{"compound": "gold aluminum sulfide (AuAlS2)", "space_group": "P3m1, No. 156", "method": "GGA-PBEsol", "lowest zone-center optical phonon frequency (negative if imaginary) [cm⁻¹]": -84.75, "mean high-frequency relative permittivity": 11.09, "direction-averaged n(0)": 3.329}
{"compound": "tetragonal germanium oxide", "method": "MACE-MPA-0 (machine-learned potential)", "remark": "without LO-TO splitting", "highest phonon wavenumber at q = 0 (without LO–TO splitting) [cm⁻¹]": 775, "measured": "highest zone-centre phonon 870 cm⁻¹ (rutile, single crystal, B2g, Raman)"}
{"compound": "AlGaPSb", "space_group": "Pmm2, No. 25", "system": "+3% biaxial strain parallel to (010)", "method": "PET-MAD-S 1.6 (machine-learned potential)", "strain energy per atom [meV per atom]": 16.51, "direction-averaged in-plane stress σip (positive for tension) [GPa]": 3.497}
{"compound": "tungsten gallium phosphide (W2GaP)", "space_group": "P4mm, No. 99", "method": "HSE", "computed electronic band gap [eV]": 0.00}
{"compound": "AlB3N4", "space_group": "Pm", "system": "-1.5% uniaxial strain along [001]", "method": "rev-vdW-DF2", "strain energy per atom [meV per atom]": 1.675, "longitudinal stress in uniaxial tension (+) or compression (−) [GPa]": -4.506}
{"compound": "VIr7", "space_group": "Fm-3m", "method": "BEEF-vdW", "Poisson's ratio (Voigt–Reuss–Hill average)": 0.229, "longitudinal acoustic velocity (polycrystalline average) [km/s]": 5.455, "polycrystalline shear wave velocity [km/s]": 3.233, "θD^el [K]": 438.0}
{"compound": "magnesium cadmium mercury sulfide (MgCd2HgS4)", "space_group": "Amm2, No. 38", "method": "GGA-PBEsol", "incompressibility [GPa]": 60}
{"compound": "Nb-Ag compound NbAg", "space_group": "P4/nmm, No. 129", "method": "revTPSS", "remark": "doubtful", "⟨vF⟩ [10⁵ m/s]": 5.114}
{"compound": "BaCaBiF", "space_group": "P4/nmm", "method": "r2SCAN+SOC", "computed electronic band gap [eV]": 0.86}
{"compound": "AlCd4InSi2Sr2", "space_group": "C2, No. 5", "system": "at p = 1.5 GPa", "method": "DFT-LDA", "DOS within ~0.2 eV of EF [states/eV per atom]": 0.230}
{"compound": "CGeTaZr", "space_group": "P-6m2, No. 187", "method": "HSE", "remark": "without LO-TO splitting", "highest phonon wavenumber at q = 0 (without LO–TO splitting) [cm⁻¹]": 611}
{"compound": "CaRa3Se3Sr2Te3", "space_group": "Cm, No. 8", "method": "r²SCAN", "density [g cm⁻³]": 5.520, "average nearest-neighbor distance ⟨dNN⟩ [Å]": 3.246, "unit cell dimension a [Å]": 8.206, "cell length b [Å]": 14.21, "unit-cell parameter c [Å]": 8.273, "conventional unit cell angle β [deg]": 109.3}
{"compound": "PtFe3", "space_group": "R-3m", "method": "PET-OMat-S (machine-learned potential)", "remark": "without LO-TO splitting", "highest phonon wavenumber at q = 0 (without LO–TO splitting) [cm⁻¹]": 254}
{"compound": "Zr-Ag compound ZrAg3", "space_group": "P6_3/mmc, No. 194", "method": "AM05", "mean atomic volume [Å³ per atom]": 18.2}
{"compound": "orthorhombic zinc germanium dinitride", "space_group": "Pna2_1, No. 33", "system": "uniaxial strain ε = +2% along [100]", "method": "r²SCAN", "remark": "without LO-TO splitting", "highest phonon wavenumber at q = 0 (without LO–TO splitting) [cm⁻¹]": 779, "measured": "unstrained ZnGeN2 (Pna21): highest zone-centre phonon 785.9 cm⁻¹ (single crystal, polarized micro-Raman)"}
{"compound": "CNNb2Ru2", "space_group": "Pm, No. 6", "system": "in the unit cell of Mo2Ru2CN", "method": "vdW-DF-cx", "DOS within ~0.2 eV of EF [states/eV per atom]": 0.685}
{"compound": "Ti-V-Ni-Zn compound Ti3VNiZn", "space_group": "Imm2, No. 44", "method": "BEEF-vdW", "mean atomic volume [Å³ per atom]": 15.0}
{"compound": "sodium tantalum bismuth oxide (Na2TaBiO6)", "space_group": "R3, No. 146", "system": "-1.6% biaxial strain parallel to (0001)", "method": "r²SCAN", "remark": "without LO-TO splitting", "highest phonon wavenumber at q = 0 (without LO–TO splitting) [cm⁻¹]": 838}
{"compound": "cobalt platinum nitride (Co3PtN)", "space_group": "Pm-3m, No. 221", "system": "-2% biaxial strain parallel to (001)", "method": "SevenNet-0 (machine-learned potential)", "lowest zone-center optical phonon frequency (negative if imaginary) [cm⁻¹]": 83.52}
{"compound": "vanadium niobium tungsten carbide (VNbWC3)", "space_group": "I4mm, No. 107", "method": "HSE", "incompressibility [GPa]": 338}
{"compound": "B2GaN2P", "space_group": "I-4m2, No. 119", "system": "+2.4% biaxial strain parallel to (001)", "method": "HSE06@PBE", "computed electronic band gap [eV]": 1.83}
{"compound": "Al4P2AsSb", "space_group": "R3m", "system": "+3% biaxial strain in the (0001) plane", "method": "r²SCAN", "strain energy per atom [meV per atom]": 20.40, "direction-averaged in-plane stress σip (positive for tension) [GPa]": 4.508}
{"compound": "barium fluorotitanate", "space_group": "Fm-3m, No. 225", "method": "r²SCAN", "mean atomic volume [Å³ per atom]": 22.3}
{"compound": "Zr-Ag-Zn compound ZrAgZn2", "space_group": "Fm-3m, No. 225", "method": "GGA-PBEsol", "lowest zone-center optical phonon frequency (negative if imaginary) [cm⁻¹]": 127.9}